DFT results

Task: estimate the HSE06+D3(BJ) result for HfW₂S₈ (P3̄m1).
Answer: calculated energy gap 1.40 eV

Q: What does PBEsol give for LaBiAl2O6 (P-3m1) (on the lattice of LaYAl2O6)?
A: The calculated energy gap is 2.13 eV.

Task: estimate the HSE03 result for Mn₄AlC₂As (P6̄m2) (non-spin-polarized).
Answer: calculated energy gap 0.00 eV

Q: What does LDA give for C10H8 (P21/c)?
A: The calculated energy gap is 3.04 eV.
In experiments on it, the band gap is 5.5 eV (upper end of the quoted range of measured gaps).

Q: What does HSE06 give for Ru7Rh2Ni (P3m1) (-3% biaxial strain in the (0001) plane)?
A: The calculated energy gap is 0.00 eV.

Task: estimate the DD-r2SCANH result for SrCuSeF (P4/nmm).
Answer: calculated energy gap 2.80 eV
In the lab, SrCuSeF (P4/nmm) shows an optical gap of 2.8 eV (at an unstated temperature, by optical transmission, on a film).

Q: What does HSE06+D3 give for CBr₂Se₄ (Pna2₁)?
A: The calculated energy gap is 2.47 eV.

Task: estimate the HSE06 result for B20 RuGe (remark: doubtful).
Answer: calculated energy gap 0.58 eV
Experimentally, it has a band gap of 0.15 eV (B20 cubic, ceramic, electrical resistivity).